DFT results

PBEsol gives Cd3Zn3Se2Te4 (P3m1) (+3% uniaxial strain along [1-100]) a calculated band gap Eg of 0.00 eV. HSE06 gives Cd2SSe (P3m1) a calculated band gap Eg of 1.77 eV. HSE06@PBE gives GeSi2O6 (C2) (+2% uniaxial strain along [001], other dimensions held) a calculated band gap Eg of 6.42 eV. HSE06@PBE predicts that Mg2Zn2S2SeTe (P1) (-3% biaxial strain in the (001) plane) has a calculated band gap Eg of 2.61 eV. HSE06@PBE predicts that Ba2PbO4 (Pbam) (on the lattice of Sr2PbO4) has a calculated band gap Eg of 2.75 eV. Experiment gives unstrained Ba2PbO4 (I4/mmm) a band gap of 1.45 eV (powder, diffuse reflectance). PBE0 predicts that Sc2BiAlO6 (R3) has a calculated band gap Eg of 4.33 eV. LDA predicts that CdSn3O4 (P4mm) has a calculated band gap Eg of 0.43 eV. PBE+SOC predicts that tetragonal ZrO2 (+2.4% uniaxial strain along [001], other dimensions held) has a calculated band gap Eg of 4.12 eV. As measured, unstrained ZrO2 (tetragonal, P42/nmc) has a band gap of 5.8 eV. HSE06@PBE gives Ba2LaTaO6 (R-3) a calculated band gap Eg of 5.43 eV. HSE06@PBE predicts that Ge2BiSb3Te8 (Cm) (remark: doubtful: the step to a band edge, which was taken from another method's bands, may not hold here) has a calculated band gap Eg of 0.38 eV. PBE+D3(BJ) gives trigonal Se (-2.4% biaxial strain in the (0001) plane) a calculated band gap Eg of 0.22 eV. In the lab, unstrained Se (P3121) shows a band gap of 1.79 eV. r2SCAN gives HfWO5 (Pmm2) a calculated band gap Eg of 0.44 eV. LDA gives In2GaAlO6 (R3) (+2.4% biaxial strain in the (0001) plane) a calculated band gap Eg of 1.63 eV. PBEsol predicts that a sheet of In2Sb2S3Te2Se (on the lattice of Bi2Sb2S3Te2Se) has a calculated band gap Eg of 0.76 eV. PBE gives LaBi2AlO6 (R3) (on the lattice of LaBi2FeO6) a calculated band gap Eg of 2.87 eV. HSEsol gives cubic SrVO3 (Pm-3m) (spins alternating (111) planes) (remark: doubtful: a missing or small moment may come from starting with too little spin, or none) a calculated band gap Eg of 0.00 eV. PBE+D3 gives Cd3ZnS4 (P-43m) a calculated band gap Eg of 1.49 eV. HSEsol predicts that hexagonal CrSi2 has a calculated band gap Eg of 1.36 eV. In the lab, it shows a band gap of 0.34 eV (300 K, bulk sample). LDA gives CuNiO2 (P4/mmm) (remark: doubtful) a calculated band gap Eg of 0.00 eV. Experimentally, CuNiO2 (phase not stated) has a band gap of 2.4 eV (sol-gel film, grain size 115 nm). AM05 gives alpha-quartz SiO2 (P3121) a calculated band gap Eg of 5.90 eV. In the lab, SiO2 (P3121) shows a band gap of 9.0 eV (quartz, approximate). GW (G0W0@PBE) gives GaN (P63/mmc) a calculated band gap Eg of 2.37 eV. In the lab, GaN (wurtzite, P63mc) shows a band gap of 3.4 eV (optical). PBE+D3(BJ) predicts that Ru2Cl3Br3 (Pm) has a calculated band gap Eg of 0.00 eV. HSE06@PBE predicts that a 2D form of SnSe (+1% biaxial strain in its plane) has a calculated band gap Eg of 1.45 eV. r2SCAN predicts that a 2D form of TiPTe3 has a calculated band gap Eg of 0.00 eV.